Calculated properties

Task: estimate the GFN1-xTB (tight binding) result for GeSi5N8 (R-3m).
Answer: electron effective mass 0.38 m_0

Task: estimate the GGA-PBEsol result for tetragonal Cd3Mg3Sb4 (P-42m, No. 111) (under 6 GPa pressure).
Answer: volume per atom 26.3 Å³ per atom

Task: estimate the GGA-PBEsol result for rhombohedral CoW (R-3m, No. 166).
Answer: density ρ 15.34 g cm⁻³, nearest-neighbor distance averaged over all atoms 2.622 angstrom, unit cell dimension a 2.676 angstrom, lattice constant c 12.71 angstrom and average Co-site bond length (12 nearest neighbors) 2.649 angstrom

Task: estimate the optB86b-vdW result for InGaNSb (Cm) (remark: doubtful).
Answer: density of states within about 0.2 eV of the Fermi energy 0.256 states/eV per atom

Q: What does revTPSS give for Zr2N2O (Cc) (remark: doubtful: it includes the strain energy of another functional's geometry)?
A: The formation energy per atom is -2.09 eV/atom.

Task: estimate the MACE-MPA-0 (machine-learned potential) result for orthorhombic MnCrTe2 (Imm2, No. 44) (remark: without LO-TO splitting).
Answer: highest phonon wavenumber at q = 0 (without LO–TO splitting) 179 cm-1

Task: estimate the HSE06@PBE result for monoclinic Al3InO6 (Cm, No. 8) (+2.4% biaxial strain parallel to (010)).
Answer: theoretical minimum vertical band gap 4.890 eV

Q: What does r²SCAN give for orthorhombic TiNbO4 (Pmn2_1, No. 31)?
A: The theoretical energy band gap is 0.00 eV.

Task: estimate the GGA-PBEsol result for trigonal GaBAsSb (P3m1, No. 156).
Answer: volume per atom 19.5 Å³ per atom

Task: estimate the GGA-PBEsol result for tetragonal Al3NiRhRu (P4mm, No. 99).
Answer: formation energy per atom -0.83 eV/atom

Task: estimate the GFN1-xTB (tight binding) result for R8 germanium (R-3, No. 148).
Answer: volume per atom 22.4 Å³ per atom
As measured, Ge (Fd-3m) has a volume of 22.63 Å³/atom (298 K, diffraction).

Task: estimate the PET-MAD-S 1.6+D3(BJ) (machine-learned potential) result for Zn3S2Se (C222) (+1.2% uniaxial strain along [010]).
Answer: volume per atom 18.4 Å³ per atom

Task: estimate the MACE-MPA-0 (machine-learned potential) result for hexagonal GaInCd2O5 (P6_3/mmc, No. 194) (-0.8% biaxial strain parallel to (10-10)).
Answer: volume per atom 14.0 Å³ per atom

Q: What does r²SCAN give for tetragonal TaBiPb2O6 (P4/mmm, No. 123)?
A: The density of states within about 0.2 eV of the Fermi energy is 0.161 states/eV per atom.

Task: estimate the r²SCAN result for PrAlGe (I41md).
Answer: volume per atom 23.0 Å³ per atom
As measured, it has a volume of 22.07 Å³/atom (diffraction).

Q: What does GGA-PBEsol give for CoNb3S6 (P6322) (+1.5% biaxial strain in the (0001) plane)?
A: The ε_zz (z normal to the (0001) plane) is -0.830 %.